Computed values

formula	symmetry	system	theory	cell volume per atom [Å^3/atom]	measured
AgCu2Sn	R3m	at 2 GPa	r2SCAN	15.5	-
CrGe$_{2}$Se$_{3}$	No. 71	-	PBEsol	20.2	-
ordered Mg$_{0.75}$Zn$_{0.25}$O	No. 221	under biaxial strain of -1.6% in the (001) plane	rigid-ion Morse (force field)	9.2	-
intermetallic IrCoNiAl	No. 216	-	RPBE	12.8	-
Hg$_{2}$AsI	No. 160	-	LDA	32.3	-
NaH$_{4}$N$_{3}$C$_{3}$O$_{4}$	No. 2	uniaxially strained by -2% along [001]	PBE+D3(BJ)	9.8	unstrained NaH4N3C3O4 (P-1): volume 9.97 Å³/atom (296 K, diffraction)
Li4NaF5	I4/mmm	-	PET-OMAD-S+D3(BJ) (machine-learned potential)	8.8	-
Gd$_{3}$Pt$_{4}$Ge$_{4}$ (gadolinium platinum germanide)	No. 217	-	PBE+U	21.1	-